Calculated properties

## TiNbNi2Zn2 [P-3m1]
r2SCAN results
formation energy: -0.29 eV/atom

## Li2RuGa3 [R-3m]
SOGGA results
density of states within about 0.4 eV of the Fermi level: 0.328 states/eV per atom

## Nb3Co [Pm-3n]
MACE-MPA-0 (machine-learned potential) results
formation energy: -0.03 eV/atom

## Ni7Ge [Fm-3m], +3.6% biaxial strain in the (001) plane
HSE12 results
remark: doubtful; without LO-TO splitting
highest zone-center phonon frequency: 256 cm-1

## ordered PtS0.5SeTe0.5 [P3m1]
rVV10 results
bulk modulus: 54 GPa

## ordered Zr2Ge0.5Si0.5 [I422]
r2SCAN+rVV10 results
volume: 19.6 Å³/atom

## germanium carbide [P-6m2]
LDA results
volume: 11.9 Å³/atom

## InAl3P3Sb [P3m1]
HSE06 results
computed band gap: 1.05 eV

## ordered GdNiGe0.5Si0.5 [P-6m2]
r2SCAN results
volume: 18.9 Å³/atom

## NbNi3 [Pm-3m]
RPA@PBEsol results
remark: doubtful: it includes the strain energy of another functional's geometry
formation energy: -0.10 eV/atom
experimental value: NbNi3 (Pmmn): formation enthalpy -127.2 kJ/mol (powder, calorimetry)

## Ta3Mo3Al2C4 [P-3m1]
PBEsol results
bulk modulus: 235 GPa

## copper(II) metasilicate [Pmma], -3% uniaxial strain along [010]
rMS-RPBEl results
remark: not the ground state
largest spin moment on one atom: 0.690 μB

## Ca4HgO5 [I4/m]
PBEsol results
volume: 13.6 Å³/atom

## LuPd2Ge2 [I4/mmm]
PBEsol+SOC results
remark: doubtful: it includes the strain energy of another functional's geometry
formation energy: -0.75 eV/atom

## CdBe2S2Se [Imm2], -1.6% uniaxial strain along [100]
r2SCAN results
lattice constant a: 3.591 Å
lattice constant b: 11.31 Å
lattice constant c: 5.358 Å
density: 4.174 g/cm³
mean distance to the nearest neighbour: 2.202 Å
shortest distance from Se to its first shell of neighbours: 2.239 Å

## Ru2NiPtO8 [Immm]
PET-OMat-S (machine-learned potential) results
lowest optical phonon at the zone centre (negative if imaginary): 166.4 cm⁻¹

## Ti2Ta2Ru [I4/mmm]
PET-OMat-S (machine-learned potential) results
remark: without LO-TO splitting
highest zone-center phonon frequency: 307 cm-1

## Ga5AlN6 [Cmmm], +1% biaxial strain in the (001) plane
r2SCAN results
longest distance from Al to its first shell of neighbours: 2.116 Å
strain normal to the (001) plane: -0.936 %

## Ag2CdGeS2Te2 [Fmm2]
HSE06 results
volume: 27.6 Å³/atom

## YGaSi2 [P4/mmm]
HSE06 results
volume: 18.2 Å³/atom

## AgAl7 [P-1]
r2SCAN results
lattice constant a: 4.900 Å
lattice constant b: 4.956 Å
lattice constant c: 5.659 Å
density: 3.803 g/cm³
mean distance to the nearest neighbour: 2.812 Å

## ordered HfPtGe0.5Sn0.5 [R3m]
MN15 results
computed smallest direct gap: 3.055 eV

## Mg2SeTe [P3m1]
PET-MAD-S 1.6+D3(BJ) (machine-learned potential) results
volume: 29.3 Å³/atom

## Ba3SrTaNbO9 [P3m1]
r2SCAN results
lattice constant a: 5.961 Å
lattice constant c: 7.606 Å
density: 6.510 g/cm³
mean distance to the nearest neighbour: 2.173 Å
mean distance from Ba to its 9 nearest neighbours: 2.946 Å

## BeZnSnSiAs4 [I-4]
PBEsol results
bulk modulus: 70 GPa

## tau-manganese aluminum [P4/mmm], +1% uniaxial strain along [100]
r2SCAN results
net magnetic moment: 1.35 μB/atom

## KBiIn2I5Cl [P1]
PBEsol results
remark: without LO-TO splitting
highest zone-center phonon frequency: 185 cm-1

## HfTi2S6 [R-3]
r2SCAN+D3(BJ) results
volume: 20.2 Å³/atom

## CoPt3Al4 [R3], at 1.5 GPa
r2SCAN results
density of states within about 0.2 eV of the Fermi level: 0.580 states/eV per atom

## monoclinic copper germanium sulphide, +1.5% biaxial strain in the (001) plane
r2SCAN results
computed band gap: 0.35 eV
experimental value: unstrained Cu2GeS3 (Cc): band gap 1.59 eV (exciton photoluminescence)

## triiron silicide [Fm-3m]
r2SCAN results
lattice constant a: 5.625 Å
density: 7.299 g/cm³
mean distance to the nearest neighbour: 2.436 Å
shortest distance from Fe to its first shell of neighbours: 2.436 Å
longest distance from Fe to its first shell of neighbours: 2.436 Å
experimental value: a = 5.64 Å, density 7.25 g/cm³ (D0_3, from lattice parameters)

## Cd2SnPbAs4 [I-42m]
PBEsol results
density of states within about 0.2 eV of the Fermi level: 0.134 states/eV per atom
shear modulus (Hill average): 19.75 GPa
Young's modulus (Hill average): 52.58 GPa
elastic constant C11: 69.23 GPa
elastic constant C12: 42.87 GPa
elastic constant C13: 43.70 GPa